Calculated properties

Formula, Symmetry, Theory, Remark, Result, lab value
"hexagonal Nb₂AlC(0001)/fcc Cu(100) interface, coincidence cell 4", -, r2SCAN+rVV10, -, work of separation (WoS) 4.25 J/m^2; minimum distance across the interface d_min 2.52 Å; CPD 0.290 eV, -
cubic ZnS(110)/tetragonal CuGaSe₂(110) interface, -, r2SCAN+rVV10, -, work of separation (WoS) 1.17 J/m^2; minimum distance across the interface d_min 2.25 Å; interface dipole barrier -0.0960 eV, -
"3C-Ag(111)/cubic ScNiSb(110) interface, coincidence cell 3", -, r2SCAN+rVV10 with HSE06 band edges, this method failed a lab check: a barrier's change between two metals on one substrate, Schottky barrier Φ_n 0.281 eV; Schottky barrier Φ_p 0.0794 eV, -
tetragonal Y₄Al₂O, I4/mmm, r2SCAN, -, net magnetic moment μ 0.00 μ_B/atom, -
cubic ScS(100)/orthorhombic NiSi(001) interface, -, r2SCAN+rVV10, -, work of separation (WoS) 1.83 J/m^2; minimum distance across the interface d_min 2.54 Å; CPD -1.69 eV, -
InSe(0001) (P6₃/mmc)/trigonal SrZn₂P₂(0001) interface, -, r2SCAN+rVV10 with HSE06 band edges, -, band offset VBM(InSe) − VBM(SrZn₂P₂) -1.26 eV; band offset CBM(InSe) − CBM(SrZn₂P₂) -1.58 eV, -
orthorhombic Cu₂GeTe₃, Imm2, r2SCAN+rVV10, -, mean atomic volume 26.4 Å3/atom, -
interface between Sc₀.₈Nb₀.₂O₁.₇ and GaN, -, r2SCAN, a learned potential made the glass, ρ (insulator) 3.69 g/cm3; optical dielectric constant of the insulator 4.03, -
ZrO₂ with a BaSb overlayer, -, r2SCAN with HSE06 band edges, a learned potential made the glass; doubtful, Schottky barrier Φ_p 4.33 eV, -
Im-3m Nb(111) on P-3m1 MgO2H2(0001), -, r2SCAN+rVV10, -, minimum distance across the interface d_min 2.16 Å; interface dipole barrier 3.23 eV, -
orthorhombic ThSe₂(001)/orthorhombic AgCuS(001) interface, -, r2SCAN+rVV10 with HSE06 band edges, -, band offset VBM(ThSe₂) − VBM(AgCuS) -0.321 eV; band offset CBM(ThSe₂) − CBM(AgCuS) -0.400 eV, -
trigonal Ho₂O₂Se(011̄1)/cubic SrTiO₃(100) interface, -, r2SCAN+rVV10 with HSE06 band edges, 4f levels left out, band offset VBM(Ho₂O₂Se) − VBM(SrTiO₃) 1.83 eV; band offset CBM(Ho₂O₂Se) − CBM(SrTiO₃) 1.45 eV, -
tetragonal Ca₂ZnN₂(001)/monoclinic MgWO₄(110) interface, -, r2SCAN+rVV10, -, work of separation (WoS) 0.809 J/m^2; minimum distance across the interface d_min 2.05 Å; interface dipole barrier -2.07 eV, -
"tetragonal CuAlSe₂(103)/tetragonal CuGaS₂(103) interface, coincidence cell 3", -, r2SCAN+rVV10, -, work of separation (WoS) 1.76 J/m^2; minimum distance across the interface d_min 2.22 Å; interface dipole barrier -0.376 eV, -
L21 Co₂FeGa, -, r2SCAN, -, maximum local magnetic moment 2.95 μ_B; saturation magnetic polarisation J_s 1.319 T; abs((N_↑ − N_↓)/(N_↑ + N_↓)) at E_F 6 %, saturation moment per atom 1.26 μB
"TiSi₂(111) (Fddd)/monoclinic Ni₃Sn₄(201̄) interface, coincidence cell 3", -, r2SCAN+rVV10, -, work of separation (WoS) 2.35 J/m^2; minimum distance across the interface d_min 2.21 Å; CPD 0.164 eV, -